With r²SCAN, we obtain for HfTiZr2O8 (Immm) (remark: without LO-TO splitting) a highest zone-center phonon of 797 cm-1.
With PBE, we obtain for NiAs-type MoN (-4.5% strain along [1-100], no Poisson relaxation) (remark: without LO-TO splitting) a highest zone-center phonon of 657 cm-1.
Calculations on BaPd2Sb2 (P4/mmm) with vdW-DF-C09 (remark: without LO-TO splitting) yield a highest zone-center phonon of 191 cm-1.
Calculations on Cd3SeTe2 (P3m1) (P = 3 GPa) with LDA (remark: without LO-TO splitting) yield a highest zone-center phonon of 202 cm-1.
Calculations on O3PbZr (Amm2) (-0.75% uniaxial deformation along [010]) with PET-OMat-S (machine-learned potential) (remark: without LO-TO splitting) yield a highest zone-center phonon of 541 cm-1.
With PBEsol, we obtain for TiSi (Cmmm) (remark: without LO-TO splitting) a highest zone-center phonon of 365 cm-1.
Calculations on Cd2HgTe3 (I-4m2) with PBEsol (remark: without LO-TO splitting) yield a highest zone-center phonon of 148 cm-1.
With r²SCAN+rVV10, we obtain for graphite (C) (P63/mmc) (applied [1-100]–[11-20] shear of +3.38%) (remark: without LO-TO splitting) a highest zone-center phonon of 1624 cm-1. In experiments on unstrained C (hexagonal graphite, P63/mmc), the highest zone-centre phonon is 1588 cm⁻¹ (infrared spectroscopy).
With PBEsol+D3(BJ), we obtain for GaInSe2 (R3m) (remark: without LO-TO splitting) a highest zone-center phonon of 276 cm-1.
With MACE-MPA-0 (machine-learned potential), we obtain for CHfN2Nb2 (I4mm) (remark: without LO-TO splitting) a highest zone-center phonon of 573 cm-1.
Calculations on NbWGeSi3 (Amm2) with PET-OMAD-S (machine-learned potential) (remark: without LO-TO splitting) yield a highest zone-center phonon of 356 cm-1.
With MACE-MPA-0 (machine-learned potential), we obtain for Ge3IrLa (I4mm) (P = 4 GPa) (remark: without LO-TO splitting) a highest zone-center phonon of 259 cm-1.